{"compound": "ordered Hg0.25Mg0.75S0.5Te0.5", "space_group": "P3m1, trigonal", "method": "DFT-HSE06", "computed smallest direct gap [eV]": 1.304, "hole mass (harmonic mean over directions) [m_e]": 0.298}
{"compound": "ordered Mg0.5Cd0.5PbAs2", "space_group": "I-4, tetragonal", "method": "SevenNet-l3i5 (machine-learned potential)", "bulk modulus [GPa]": 49}
{"compound": "Ti6NbMo2Ni3", "space_group": "Cmmm, orthorhombic", "method": "HISS", "volume [Å³/atom]": 14.7}
{"compound": "AuAgSn", "space_group": "F-43m, cubic", "method": "DFT-HSE06", "energy of formation [eV/atom]": -0.05}
{"compound": "CuTaO3", "space_group": "R-3c, rhombohedral", "method": "DFT-HSE06", "computed smallest direct gap [eV]": 2.241, "observed": "band gap = 2.23 eV (powder, diffuse reflectance)"}
{"compound": "BaSrCdCl6", "space_group": "Imm2", "method": "DFT-HSE06", "mean electron mass [m_e]": 0.69}
{"compound": "NiSn2", "space_group": "R-3m", "system": "on the lattice of AuSn2", "method": "DFT-PBEsol", "remark": "doubtful", "mean Fermi velocity [10⁵ m/s]": 7.495}
{"compound": "KLu2NbO6", "space_group": "R3, rhombohedral", "method": "MACE-MPA-0 (machine-learned potential)", "shear modulus (Hill average) [GPa]": 54.30, "Young's modulus (Hill average) [GPa]": 141.3, "elastic constant C11 [GPa]": 216.8, "elastic constant C12 [GPa]": 101.9, "elastic constant C13 [GPa]": 66.37, "elastic constant C33 [GPa]": 176.1}
{"compound": "Cr2AlB", "space_group": "P63/mmc, hexagonal", "system": "under uniaxial strain of +1.6% in the [11-20] direction", "method": "DFT-r2SCAN", "volume [Å³/atom]": 11.3}
{"compound": "Pb2C", "space_group": "I-4m2", "method": "DFT-PBEsol", "lowest optical phonon at the zone centre (negative if imaginary) [cm⁻¹]": 25.82}
{"compound": "SrS3", "space_group": "P-421m", "method": "GW (G0W0 from HSE06)", "computed band gap [eV]": 3.37}
{"compound": "NbWCuAl3", "space_group": "R3m, rhombohedral", "method": "DFT-r2SCAN", "energy of formation [eV/atom]": -0.31}
{"compound": "PbSn3Se4", "space_group": "Cmmm, orthorhombic", "method": "CAM-B3LYP", "volume [Å³/atom]": 29.2}
{"compound": "Ag2SiS3", "space_group": "Cc, monoclinic", "system": "at a pressure of 8 GPa", "method": "DFT-PBEsol", "computed smallest direct gap [eV]": 1.988}
{"compound": "Rb2AuBr", "space_group": "R-3m, rhombohedral", "method": "DFT-HSE06", "density [g/cm³]": 4.224, "mean distance to the nearest neighbour [Å]": 3.514, "lattice constant a [Å]": 4.976, "lattice constant c [Å]": 24.62, "mean distance from the Br site to its 6 nearest neighbours [Å]": 3.496}
{"compound": "YPt2NiB", "space_group": "P4/mmm", "method": "DFT-HSE06", "density of states within about 0.2 eV of the Fermi level [states/eV per atom]": 0.437}